Calculated properties

MgZn4O5 in I4/mmm, (110) surface, 6.4 Å film; B3LYP; computed smallest direct gap 3.661 eV [experimental value: Zn0.8Mg0.2O (alloy, Fm-3m): smallest direct gap 4.73 eV (film, abstract says band gap)]
SiO$_{2}$(110) slab in C222$_{1}$, #20, film 8.8 angstroms in thickness; HSE06@PBE; computed smallest direct gap 4.656 eV [experimental value: bulk SiO2 (P42/mnm): optical gap 8.75 eV (single crystal, 290 K, optical absorption threshold)]
wurtzite CdS(11-20) slab, film 6.3 angstroms in thickness; PW91; computed smallest direct gap 2.044 eV [experimental value: bulk CdS (P63mc): band gap 2.45 eV (298 K)]
SrMg$_{2}$CO, slab model of the (11-20) surface, roughly 8 angstroms thick, using the ordered phase's crystallographic axes, outermost strontium atoms replaced by barium; DFT-HSE06 (remark: doubtful: the step to a band edge, which was taken from another method's bands, may not hold here); computed smallest direct gap 0.229 eV
ZrTiO$_{4}$ in I-4m2, #119; DFT (LDA); computed smallest direct gap 2.364 eV [experimental value: ZrTiO4 (alloy, Pbcn): band gap 3.65 eV (diffuse reflectance at room temperature)]
SnSi2CGe2 in P3m1, (11-20) surface, 3.8 Å film; DFT-PBEsol; computed smallest direct gap 0.830 eV
KBrF6 in R-3, (11-20) surface, 3.8 Å film; HSE06@PBE; computed smallest direct gap 5.163 eV
HfSn$_{2}$S$_{5}$Se in Cm, #8, 2D form, 2 monolayers; DFT (LDA); computed smallest direct gap 1.055 eV
GeBiInTe4 in R3m, sheet, 2 layers; PBE+rVV10L; computed smallest direct gap 0.449 eV
In$_{2}$SeS in P3m1, #156, 2D form, 4 monolayers; vdW-DF-C09; computed smallest direct gap 0.849 eV
pyrite-type ZnSe2 in Pa-3; GLLB-SC; computed smallest direct gap 1.607 eV
MgO$_{2}$(11-20) slab in R-3m, #166, film 7.9 angstroms in thickness; HSE06@PBE; computed smallest direct gap 4.242 eV [experimental value: MgO2 (Pa-3): optical gap 4.41 eV (nanostructure, UV-Vis absorption)]
InGaSb$_{2}$(11-20) slab in P3m1, #156, film 8.9 angstroms in thickness; DFT-PBEsol; computed smallest direct gap 1.105 eV [experimental value: bulk Ga0.5In0.5Sb (alloy, F-43m): band gap 0.43 eV]
Si-I; HSEsol; computed smallest direct gap 3.305 eV [experimental value: smallest direct gap 3.4 eV (300 K)]
corundum-type In$_{2}$O$_{3}$ in R-3c, #167; HSE06@PBE; computed smallest direct gap 2.405 eV [experimental value: In2O3 (Ia-3): optical gap 3.75 eV (undoped)]
Mg$_{3}$Zn$_{2}$O$_{5}$ in I4/mmm, #139; DFT-PBE; computed smallest direct gap 2.902 eV